Simulation summary

trigonal Pb2SbBr (P3m1) was studied in PET-MAD-S 1.6 (machine-learned potential) (remark: without LO-TO splitting), where its ω_max(Γ) equals 126 1/cm.
Within MACE-MPA-0 (machine-learned potential), δ′-NbN (P6_3/mmc) is found to have a VRH shear modulus G of 157.3 GPa, a Young's modulus (Voigt–Reuss–Hill average) of 417.5 GPa, an E − E(I41md) of -10.75 meV per atom, a Poisson's ratio (Voigt–Reuss–Hill average) of 0.328, a speed of sound (longitudinal, polycrystalline) of 8.675 km s⁻¹ and a transverse wave speed cT in a polycrystalline solid of 4.394 km s⁻¹. Measurements on NbN (hexagonal epsilon, P63/mmc) find a shear modulus of 201 GPa (ceramic, 300 K, ultrasonic measurements). Measurements on NbN (hexagonal epsilon-NbN, P63/mmc) find a Poisson's ratio of 0.272 (ceramic, 300 K, ultrasonic interferometry), a longitudinal speed of sound of 8.77 km/s (ceramic, 300 K, ultrasonic interferometry) and a transverse speed of sound of 4.91 km/s (ceramic, 300 K, ultrasonic interferometry). Measurements on NbN (ε, hexagonal, P63/mmc) find a Young's modulus of 480 GPa.